First-principles data

Q: What does DFT-PBEsol give for Al2BaO8Zr2 in P-3?
A: The static relative permittivity is 7.6.

Task: estimate the DFT-r2SCAN result for CuGeSr2 in R3m.
Answer: density 3.914 g/cc, ⟨dNN⟩ 2.856 Å, a-axis lattice constant 4.337 Å, lattice constant c 24.33 Å and average nearest-neighbor distance at the 3-coordinate Cu site 2.504 Å

Task: estimate the MACE-MPA-0+D3(BJ) (machine-learned potential) result for ordered GaAs0.875Sb0.125 in R3.
Answer: enthalpy of formation -0.19 eV per atom

Task: estimate the r2SCAN+D3(BJ) result for Al2S11Si4 in P-1.
Answer: electron band mass 0.95 mₑ

Task: estimate the PET-MAD-S 1.6 (machine-learned potential) result for V8Hg in I4/mmm.
Answer: C44 45.53 GPa, Hill-averaged Poisson ratio 0.367, polycrystalline longitudinal sound velocity 5.233 km/s, speed of sound (shear waves, polycrystal) 2.399 km/s and Debye temperature ΘD from the average sound velocity 332.9 K

Q: What does DFT-HSE06 give for YCuO3 in R-3c (+1.6% biaxial strain in the (0001) plane)?
A: The average volume per atom is 10.8 Å³/atom.

Task: estimate the DFT-HSE06 result for LiRuSe3 in R-3.
Answer: D(E) averaged from about 0.2 eV below to about 0.2 eV above EF 0.501 states/eV per atom

Task: estimate the DFT-HSE06 result for Cl6Cu2InTl in R-3 (-2.25% uniaxial strain along [11-20], other dimensions held).
Answer: calculated band-gap energy 2.93 eV

Task: estimate the SevenNet-0 (machine-learned potential) result for CGa2NY6 in P4/mmm.
Answer: enthalpy of formation -0.78 eV per atom

Q: What does DFT-r2SCAN give for AuCu4 in I4/mmm?
A: The enthalpy of formation is 0.01 eV per atom.

Q: What does DD-RSH-CAM give for Ge2N3P in P21?
A: The onset of the high-absorption region (α ≥ 10/μm) is 2.739 eV, the reflectance at 589 nm is 27.54 %, the real refractive index (589 nm) is 3.208, the k at 589 nm is 0.000, the real refractive index (193 nm) is 2.462 and the k at 193 nm is 1.753.

Q: What does DFT-HSE06 give for Cd2CuInSe4 in I-42m?
A: The calculated Eg^dir is 1.069 eV.
In the lab, Cd2CuInSe4 (alloy, F-43m) shows a band gap of 1.05 eV.

Task: estimate the OFR2 result for PPt5Zn in P4/mmm.
Answer: average volume per atom 14.9 Å³/atom

Task: estimate the mTASK result for ordered K0.5Na0.5Zn0.5Cd0.5Sb0.5As0.5 in P3m1.
Answer: reciprocal of the direction-averaged inverse hole effective mass 0.155 mₑ

Q: What does HLE17 give for ordered In0.5Al0.5Sb0.5As0.5 in P3m1 (remark: doubtful: the gap is so narrow that the bands may be inverted)?
A: The reciprocal of the direction-averaged inverse hole effective mass is 0.082 mₑ.

Task: estimate the mBEEF result for GePb4Se5 in I4 (remark: doubtful: it includes the strain energy of another functional's geometry).
Answer: enthalpy of formation -0.43 eV per atom

Q: What does DFT-HSE06 give for Al3Ga2Mg3Pd in P-62m (remark: without LO-TO splitting)?
A: The top zone-centre optical mode is 289 cm-1.

Q: What does DFT-r2SCAN give for Ru3Rh in Pmm2 (on the lattice of Ru3Co)?
A: The ⟨dNN⟩ is 2.592 Å and the average nearest-neighbor distance at the 12-coordinate Rh site is 2.633 Å.

Task: estimate the MACE-MPA-0 (machine-learned potential) result for AuC2CuHf4 in P-6m2.
Answer: C44 24.44 GPa, Hill-averaged Poisson ratio 0.340, polycrystalline longitudinal sound velocity 3.776 km/s, speed of sound (shear waves, polycrystal) 1.861 km/s and Debye temperature ΘD from the average sound velocity 246.6 K

Task: estimate the TASK result for chalcopyrite cadmium silicon diarsenide in I-42d.
Answer: reciprocal of the direction-averaged inverse hole effective mass 0.212 mₑ

Task: estimate the DFT-r2SCAN result for As4Ga5InP2 in P3m1.
Answer: a-axis lattice constant 3.991 Å, lattice constant c 19.83 Å, density 5.009 g/cc and ⟨dNN⟩ 2.430 Å

Q: What does DFT (LDA) give for CoCu2PbSe4 in I-42m?
A: The D(E) averaged from about 0.2 eV below to about 0.2 eV above EF is 0.699 states/eV per atom, the near-EF spin polarization is -27.42 % and the largest local spin magnetic moment μ_spin is 1.823 μB.

Task: estimate the vdW-DF2 result for α-carbon monoxide in P213 (at 0.5 GPa).
Answer: average volume per atom 19.1 Å³/atom

Task: estimate the WC result for CsRbAgBi in Ama2 (remark: doubtful: it includes the strain energy of another functional's geometry).
Answer: energy per atom referenced to the P21/m structure 5.24 meV/atom

Task: estimate the DFT (LDA) result for Re8V in I4/mmm.
Answer: D(E) averaged from about 0.2 eV below to about 0.2 eV above EF 0.968 states/eV per atom

Q: What does PET-OMAD-S (machine-learned potential) give for Ba2InTe4 in P21/m?
A: The compression modulus is 25 GPa.

Task: estimate the r2SCAN-L result for NbAg3 in P4/nmm (-0.5% uniaxial strain along [001]).
Answer: reflectance at 589 nm 68.27 %, real refractive index (589 nm) 2.067, k at 589 nm 4.080, real refractive index (193 nm) 0.936 and k at 193 nm 1.700

Task: estimate the GW (G0W0@HSE06) result for As7B6Sc in R3.
Answer: calculated band-gap energy 1.89 eV

Q: What does DFT-r2SCAN give for CoTa5W4 in P4/mmm?
A: The density is 17.32 g/cc, the ⟨dNN⟩ is 2.757 Å, the a-axis lattice constant is 3.204 Å, the lattice constant c is 15.87 Å and the average nearest-neighbor distance at the 8-coordinate Co site is 2.706 Å.

Task: estimate the rev-vdW-DF2 result for NiRuSi3V in Pmm2.
Answer: D(E) averaged from about 0.2 eV below to about 0.2 eV above EF 0.454 states/eV per atom

Q: What does r2SCAN-L give for Al2Mo4Nb3 in P-3m1?
A: The D(E) averaged from about 0.2 eV below to about 0.2 eV above EF is 0.648 states/eV per atom.

Task: estimate the DFT (LDA) result for SrS3 (strontium trisulfide) in Aea2 (+1.2% biaxial strain in the (001) plane).
Answer: average volume per atom 23.4 Å³/atom